Formula	Space group	System	Theory	Remark	Result	measured
Zn₉GeS₁₀	C222₁	-	r²SCAN	-	volume 20.0 Å³/atom	-
CdMn12Al7Si11O44(AsO4)	P1	-	r²SCAN+U	-	calculated band gap 3.54 eV	-
TaWPt	P4/nmm	-	revTPSS	-	net moment 0.00 μB/atom	-
alpha-strontium hafnium selenide	-	-	an optimally tuned hybrid (PBE-based, with a spin-orbit correction)	-	calculated excess of the least direct gap over the band gap, by the optimally tuned hybrid 0.00 eV	-
Mo₃Ta₂Mg₂N₈	Cmcm	-	r²SCAN	-	density 8.70 g/cm³; energy above competing phases 42 meV/atom; cohesive energy 6.00 eV/atom; states at Fermi level 0.01 per eV per atom	-
Te₃SO₁₂	P1̄	-	r²SCAN+D4	-	calculated band gap 1.23 eV	-
CuKS	Pnma	neutral Cu vacancy, Cu-rich	r²SCAN	-	defect formation energy 1.36 eV	-
hydridosilsesquioxane	C2	-	r²SCAN+D4	-	exfoliation energy 10.8 meV/Å²; exfoliation energy without the dispersion term 2.4 meV/Å²	-
SnHgAg₂Se₄	Pmn2₁	-	r²SCAN+rVV10	-	volume 27.6 Å³/atom	volume 27.13 Å³/atom (diffraction)
GaTlO₂	Ima2	-	r²SCAN	-	energy of formation -1.57 eV/atom	-
Ga₂Ni₄Ge₅	R3m	-	r²SCAN	-	energy of formation -0.20 eV/atom	-
LaB₂C(001) surface	Pbam	-	r²SCAN	-	work function 2.60 eV	-
Pt₂Cr₃N₂	P3̄m1	-	r²SCAN	-	net moment 0.00 μB/atom	-
NiAsP	Cc	-	r²SCAN	-	energy of formation -0.28 eV/atom	-
Hf₃NaN₄(0001) surface	P6₃/mmc	-	r²SCAN	may be polar	surface energy 1.55 J/m2	-
Ti₃Zn₂O₈	R3̄m	-	HSE	-	net moment 0.00 μB/atom	-
V3Ni	Pm-3n	(211) surface	r²SCAN	-	work function 4.01 eV	-
dialuminium titanium pentaoxide	C2/c	He interstitial defect	r²SCAN	-	binding energy of one added He atom -1.77 eV; volume that one added He atom takes up 3.5 Å³; change of the cell's net moment with one He atom added 0.00 μB	-
HfCuKSe₃(201) surface	Pnma	-	r²SCAN	-	surface energy 0.42 J/m2	-
Mn₃Y₂Te₃O₁₈	R32	-	r²SCAN+rVV10	the magnetic order is undecided	net moment 0.12 μB/atom	-
LTO NiLa₂O₄	-	-	r²SCAN+U+rVV10	-	shear modulus 72 GPa; Young's modulus 186 GPa	-
Nb₃Al₄O₁₄	P1̄	-	r²SCAN	-	shear modulus 103 GPa; Young's modulus 266 GPa	-
Er12Os7	P-3	-	r²SCAN	-	density 13.13 g/cm³; states at Fermi level 0.466 per eV per atom	-
MnP-type tungsten monophosphide	-	-	r²SCAN	-	volume 14.5 Å³/atom	volume 14.39 Å³/atom (diffraction)